Compound & Symmetry & Case & observed & Theory & Remark & Calculated smallest direct gap [eV] \\
\hline
triarsenic acid & P$\bar{1}$, #2 & two-dimensional structure, layer count 2 & - & WC & - & 3.245 \\
bismuth oxyselenide & I4/mmm, #139 & - & - & HSE06+D3(BJ) & - & 2.232 \\
CsCl-type rubidium bromide & - & (110)-oriented surface, film 11.5 angstroms in thickness & bulk RbBr (rocksalt, Fm-3m): band gap = 7.4 eV & PBE0@PBE & - & 5.592 \\
Bi$_3$SbSeTe$_5$ & Cm, #8 & (010)-oriented surface, film 6.5 angstroms in thickness & - & PBE+D3 & doubtful: the cell's symmetry or starting geometry may have kept it from a lower structure & 0.888 \\
WZ indium phosphide & - & - & InP (P63mc): band gap = 1.42 eV (nanostructure, 300 K, photoluminescence) & HSE06@PBE & - & 1.171 \\
TaAlN$_2$O & Cc, #9 & (010)-oriented surface, film 9.2 angstroms in thickness & - & r2SCAN & - & 1.812 \\
NbBiLi$_2$O$_6$ & R$\bar{3}$, #148 & (11$\bar{2}$0)-oriented surface, film 5.3 angstroms in thickness & - & HSE06@PBE & - & 2.603 \\
GaAlS3 & C2/m & (100) surface, 15.1 Å film & - & HSE06@PBE & - & 2.655 \\
ordered In$_{0.5}$Ga$_{0.5}$N & P3m1, #156 & (11$\bar{2}$0)-oriented surface, film 6.6 angstroms in thickness & In0.5Ga0.5N (alloy, wurtzite, P63mc): band gap = 1.75 eV (film, 295 K, optical absorption) & HSE06@PBE & - & 1.895 \\
tetragonal zircon BiVO4 & I41/amd & (110) surface, 7.8 Å film & - & PBE & - & 2.206 \\
3R-copper indium oxide & - & - & - & LDA+U & - & 1.027 \\
ordered In$_{0.5}$Ga$_{0.5}$Se & R3m, #160 & two-dimensional structure, 1L & - & r²SCAN+D4 & - & 2.097 \\
gamma-stannous fluoride & - & (001)-oriented surface, film 6.1 angstroms in thickness & - & PBE0@PBE & - & 4.970 \\
Ge$_2$BiSbTe$_5$ & Cm, #8 & (010)-oriented surface, film 9.2 angstroms in thickness & - & HSE06 & doubtful: the step to a band edge, which was taken from another method's bands, may not hold here & 0.290 \\
ordered HfS$_{0.5}$Se$_{1.5}$ & Pm, #6 & two-dimensional structure, layer count 3 & bulk HfS0.5Se1.5 (alloy, P-3m1): band gap = 1.35 eV (300 K, optical absorption edge) & rev-vdW-DF2 & - & 0.515 \\
Sr$_3$As$_4$ & Fdd2, #43 & - & - & HSE06@PBE & - & 1.328 \\